Computed values

formula & symmetry & system & functional & remark & cell volume per atom [Å3/atom] & observed \\
\hline
orthorhombic Zr$_{2}$ScAs & #63 & - & r2SCAN+D3(BJ) & - & 21 & - \\
orthorhombic HgAgSI & #51 & - & r2SCAN meta-GGA & - & 30 & volume = 29.06 Å³/atom (diffraction) \\
Sr4N4ClF & C2 & - & DFT (PBEsol) & - & 18 & - \\
tetragonal CoRuW$_{2}$ & #123 & - & DFT-LDA & - & 13 & - \\
hexagonal niobium diboride & #194 & - & PET-OMAD-S (machine-learned potential) & - & 10 & - \\
Mg2GeO4 & Fd-3m & - & WC & - & 10 & volume = 10.01 Å³/atom (diffraction) \\
NiGe4 & P3121 & - & HSE06 hybrid DFT & - & 17 & - \\
monoclinic Au$_{2}$SrGeS$_{2}$Se$_{2}$ & #5 & - & r2SCAN meta-GGA & - & 26 & - \\
monoclinic C$_{38}$H$_{22}$ & #14 & - & HSE06+D3 & - & 11 & volume = 10.64 Å³/atom (173 K, diffraction) \\
YSc2Sn4 & Immm & - & r2SCAN meta-GGA & - & 26 & - \\
monoclinic ZnNiY$_{2}$ & #11 & uniaxial [001] strain of +0.8% & r2SCAN meta-GGA & - & 22 & - \\
rhombohedral ordered Cd$_{0.125}$Hg$_{0.875}$Te & #160 & - & MACE-MPA-0 (machine-learned potential) & - & 37 & - \\
ZnHg2SSe2 & P3m1 & at 1.5 GPa & DFT (PBEsol) & - & 20 & - \\
C6H6BIO2 & P-1 & at 1 GPa & r2SCAN+D3(BJ) & - & 11 & C6H6BIO2 (P-1) at ambient pressure: volume = 12.37 Å³/atom (193 K, diffraction) \\
tetragonal MnRb$_{2}$H$_{4}$ & #139 & - & DFT (PBEsol) & not the ground state & 17 & - \\
tetragonal zinc selenide & #139 & - & rev-vdW-DF2 & - & 22 & ZnSe (F-43m): volume = 22.55 Å³/atom (diffraction) \\
tetragonal Ni$_{2}$PdHf$_{3}$ & #123 & - & r2SCAN+rVV10 & - & 16 & - \\
SC16 gallium arsenide & - & - & DFT (PBEsol) & - & 21 & GaAs (F-43m): volume = 22.59 Å³/atom (diffraction) \\
rhombohedral ZnNa$_{4}$Sb$_{2}$ & #166 & - & HSE06 hybrid DFT & - & 33 & - \\
cubic Rb$_{3}$SF & #221 & - & DFT-LDA & - & 27 & - \\
Fe5Co3PtNi & P4mm & -1% uniaxial strain along [110] & DFT (PBEsol) & - & 11 & - \\
orthorhombic ScGeTe$_{4}$ & #36 & - & rev-vdW-DF2 & - & 29 & - \\
trigonal SnInO$_{3}$ & #162 & - & r2SCAN meta-GGA & - & 17 & - \\
orthorhombic LuGeSi & #63 & - & HSE06 hybrid DFT & - & 19 & - \\